PbSe, two-dimensional (2D) nanosheet, untwisted bilayer, Pb facing a hollow of the other layer
functional: rVV10
remark: doubtful
EA: 5.9 eV

ordered In0.5Ga0.5Se, two-dimensional (2D) nanosheet, 2L, θ = 180°, Se atop Ga
functional: PBEsol+D3(BJ)
calculated band gap E_g: 1.0 eV

ordered W0.5Mo0.5SeS in #187, superlattice period 2 + 2
functional: GGA-PBE
calculated band gap E_g: 0.6 eV
lab value: W0.5Mo0.5SeS (alloy, P63/mmc): optical gap = 1.74 eV (nanostructure, UV-Vis absorbance)

SnS2, two-dimensional (2D) nanosheet, two monolayers in the same orientation, sulfur above sulfur
functional: PBE+D3(BJ)
EA: 5.2 eV

ordered Zr0.5Ti0.5TaW in #51, superlattice period 1 + 1
functional: PET-OMAD-S (machine-learned potential)
volume per atom: 18 Å³ per atom

Co2Pd2BiSbAs2 in #25, superlattice period 1 + 1
functional: PET-OMat-S (machine-learned potential)
highest zone-center phonon frequency of the computed cell: 251.5 cm-1

SnPbSSe in Pm, 2 + 2 superlattice
functional: DFT-LDA
ΔH_f: -0.5 eV atom⁻¹

ordered NaSbS1.5Se0.5 in #44
functional: GGA-PBE
ΔH_f: -0.6 eV atom⁻¹

Cr2RhCo in #225
functional: DFT-LDA
D(E) averaged from about 0.4 eV below to about 0.4 eV above E_F: 1.372 states/eV per atom
spin polarization ratio near the Fermi energy: 44.89 %
highest spin moment of any atom: 1.828 μB

ordered PbGe0.5Si0.5 in #115
functional: LDA (VWN)
calculated band gap E_g: 0.0 eV

SnSe2, two-dimensional (2D) nanosheet, two monolayers in the same orientation, selenium above selenium
functional: PBE+D3(BJ)
adhesion energy between the two layers: 0.205 J m⁻²

CsSnClIBr in #47, superlattice period 1 + 1
functional: GGA-PBEsol
ΔH_f: -1.3 eV atom⁻¹

ordered InAl0.5Ga0.5O3 in #146, superlattice period 1 + 1
functional: PW91
remark: doubtful: it includes the strain energy of another functional's geometry
ΔH_f: -2.0 eV atom⁻¹

epsilon-HfH2 in I4/mmm
functional: GGA-PBEsol
D(E) averaged from about 0.4 eV below to about 0.4 eV above E_F: 0.187 states/eV per atom

TaWMo2As2P2 in #25, superlattice period 2 + 2
functional: GGA-PBE
ΔH_f: -0.4 eV atom⁻¹

ordered ZnTe0.5S0.5 in #8
functional: DFT-LDA
volume per atom: 23 Å³ per atom

GeBi2Te4, sheet
functional: HSE
calculated band gap E_g: 0.6 eV

HfZrSiGeO8 in P2, 2 + 2 superlattice
functional: SevenNet-l3i5 (machine-learned potential)
bulk modulus B: 220 GPa

MoSe2, two-dimensional (2D) nanosheet, 2L, θ = 180°, Se atop Mo
functional: HSE06@PBE
ionization potential (IP): 5.2 eV

NiCu in #164
functional: GGA-PBEsol
magnetic moment: 0.2 μ_B/atom

M'-type YTaO4
functional: GGA-PBE
calculated band gap E_g: 4.1 eV
lab value: optical gap = 5.1 eV (at an unstated temperature, from absorption and luminescence, on a powder)

TiSe2, two-dimensional (2D) nanosheet, bilayer, one layer rotated by 180°, Se over deeper-lying Se
functional: DFT-LDA
work function Φ: 5.6 eV

SnGe3Te2Se2 in Pm
functional: rev-vdW-DF2
conduction-band effective mass: 0.19 m_e

MgZnPI in #7, superlattice period 2 + 2
functional: WC
remark: doubtful
directional harmonic mean hole mass ⟨1/m_h*⟩⁻¹: 0.317 m_e